Computed values

Hg2ClI (I4mm, tetragonal), uniaxial strain ε = +2% along [110] | rev-vdW-DF2 | calculated band gap: 1.52 eV
Nb2Ta2HfC5 (R3m, rhombohedral) | rVV10 | calculated band gap: 0.00 eV
NbGaPb2O6 (Amm2, orthorhombic) | GGA-PBEsol | calculated band gap: 2.02 eV
tetragonal copper(I) sulfide, uniaxial [110] strain of +1%, laterally clamped | PBE0 | calculated band gap: 2.38 eV [experiment: unstrained Cu2S (chalcocite, orthorhombic): band gap = 1.2 eV (direct)]
BaGeAs2 (P3m1, trigonal) | HSE | calculated band gap: 0.00 eV
sodalite-type magnesium oxide, -3% (001) biaxial strain | LAK | calculated band gap: 3.09 eV [experiment: unstrained MgO (Fm-3m): band gap = 7.7 eV (direct, optical)]
MgCd5S3Se3 (P3m1), -1.5% biaxial strain in the (0001) plane | PBE+D4 | calculated band gap: 0.78 eV
Ge3Si7 (Cm, monoclinic) | r²SCAN | calculated band gap: 0.76 eV [experiment: Si0.70Ge0.30 (alloy, amorphous): optical gap = 1.5 eV (film, hydrogenated (a-Si1-xGex:H))]
Al2GaP3 (P3m1, trigonal) | HSE06@PBE | calculated band gap: 2.26 eV
cobalt monoboride (CoB) (Pnma, orthorhombic) | SCAN | calculated band gap: 0.00 eV [experiment: band gap = 0 eV (a metal, no gap)]
Al2InScO6 (R3, rhombohedral) | GGA-PBEsol | calculated band gap: 3.26 eV
FeCo3PdNi3 (P-4m2), -1.2% uniaxial strain along [001] | PW91 | calculated band gap: 0.00 eV
Si5GeN8 (Pm), +3% biaxial strain in the (001) plane, other dimensions held | PBE0@PBE | calculated band gap: 5.50 eV
Hg2Bi (P6/mmm) | GGA-PBE | calculated band gap: 0.00 eV
Mn3AgN (P-4m2), +2% biaxial strain in the (001) plane, other dimensions held | GGA-PBEsol | calculated band gap: 0.00 eV
yavapaiite-type BaGeP2O8 | HSE06@PBE | calculated band gap: 6.38 eV
anatase titanium dioxide, uniaxial strain ε = +1% along [110] | GFN1-xTB (tight binding) | calculated band gap: 1.72 eV [experiment: unstrained TiO2 (anatase, I41/amd): band gap = 3.2 eV (bulk value)]
PbZrSi2O8 (Pmmm, orthorhombic) | GGA-PBEsol | calculated band gap: 0.42 eV
Ga2Al2GeO8 (C2/m) | HSE06@PBE | calculated band gap: 4.86 eV
Zr2SnSrO6 (P4/mmm, tetragonal) | GW (G0W0 from PBE) | calculated band gap: 3.81 eV
magnesium silicon nitride (MgSiN2) (R3m, rhombohedral) | SCAN | calculated band gap: 2.11 eV [experiment: MgSiN2 (wurtzite-type superstructure, orthorhombic, Pna21): band gap = 5.6 eV (powder, X-ray absorption and emission spectroscopy)]
ZrHf2Se4Te2 (C2/m, monoclinic), +1.2% (100) biaxial strain | GGA-PBEsol | calculated band gap: 0.00 eV
8H-zinc sulfide, -1.5% (10-10) biaxial strain | RPBE+D3 | calculated band gap: 2.25 eV [experiment: unstrained ZnS (8H, P63mc): band gap = 3.83 eV]
Zn2CdS2Te (P3m1, trigonal), +1% (11-20) biaxial strain | PBEsol+D3(BJ) | calculated band gap: 0.00 eV
Sn2Si3CGe4 (R3m, rhombohedral), +3% (0001) biaxial strain | PW91 | calculated band gap: 0.00 eV
VIr2NbO8 (Pm) | r²SCAN | calculated band gap: 0.00 eV
In2AuAg5 (C222, orthorhombic) | GGA-PBE | calculated band gap: 0.00 eV
silver bromide (AgBr) (F-43m, cubic) | HSE06@PBE | calculated band gap: 2.41 eV [experiment: AgBr (Fm-3m): band gap = 2.5 eV (powder, UV-vis diffuse reflectance)]
Al2AsSb (Pmn21, orthorhombic), uniaxial strain ε = -4.5% along [010] | GLLB-SC | calculated band gap: 1.57 eV
Ti3ZrO8 (C222, orthorhombic) | rev-vdW-DF2 | calculated band gap: 2.19 eV
Al4P3As (P-4m2, tetragonal), (001) biaxial strain, ε_∥ = +2.25%, ε_⊥ = 0 | GGA-PBE | calculated band gap: 1.52 eV
Zn3MgS3Te (P3m1, trigonal), uniaxial strain ε = +3% along [11-20] | PBE+D3(BJ) | calculated band gap: 0.29 eV